Computed values

Compound; Symmetry; Method; Remark; net magnetic moment μ [μ_B/atom]; experimental value
tetrabromogermane; #217; r²SCAN+rVV10; -; 0.00; -
TiSi₃₉C₄₀; #8; HSE06; -; 0.00; -
dolerophanite (copper(II) oxysulfate); -; r2SCAN; -; 0.00; CuS0.5O2.5 (alloy, C2/m): saturation moment per atom 0.0575 μB (along b, 1.5 K, neutron diffraction)
BaNb₂Te₄; #57; HSE06; -; 0.00; -
Au₅InSi; #123; r2SCAN; -; 0.00; -
Nb₂VMo₂ReAl₂; #5; r2SCAN; -; 0.04; -
Li₂Ti₃Fe₂Co₂Ge₃; #44; r²SCAN+rVV10; -; 0.00; -
CaMg(TeO3)2; P21/c; r2SCAN; -; 0.00; -
Ni₃W₄S₈Br₆; #149; r²SCAN+rVV10; the magnetic order is undecided; 0.29; -
ScPd2Au; P4/mmm; r²SCAN+rVV10; -; 0.00; -
Ti₃NbMo₂C₆; #12; r2SCAN; -; 0.00; -
strontium pyroniobate; #46; r2SCAN; -; 0.00; -
Pt₄InBi₂Te; #187; r2SCAN; -; 0.00; -
strontium gallate; #11; r²SCANh; -; 0.00; -
CuIn₂AlO₅; #187; r2SCAN; -; 0.00; -
ZnSb2O6; P42/mnm; HSE06; -; 0.00; -
Sc3Hf3Os4Ir2; P4/mmm; r2SCAN; -; 0.00; -
Zn₃Ni₁₃O₁₆; #223; r²SCAN+U; -; 0.00; -
WBSe₃; #164; HSE06+D3; -; 0.00; -
DyLuZn₂Ga₂; #156; r2SCAN; 4f moments left out; 0.00; -
Cs2VSe3; Cmcm; r2SCAN; the magnetic order is undecided; 0.17; -
CaIn3F8; Pm-3m; r²SCAN+rVV10; -; 0.00; -
Sc2VB4N; R-3m; r2SCAN; -; 0.00; -
Ca₂Bi₂Te₅; #164; r²SCAN+rVV10; -; 0.00; -
ZrTiIr₂Sb₂; #115; HSE06; -; 0.00; -
Y₅SnS₄; #87; r²SCAN+rVV10; -; 0.00; -
Pd4BH2; Cmmm; r2SCAN; -; 0.00; -
BaGe₂Se₅; #227; r²SCAN+rVV10; -; 0.00; -
LaZnGa₂AlP₄O; #156; PBEsol; -; 0.00; -
HfVMo; #74; r2SCAN; -; 0.00; -
Li₄CuAgSb₂; #115; r²SCAN+rVV10; -; 0.00; -
HfVF₆; #225; PBE0; -; 0.00; -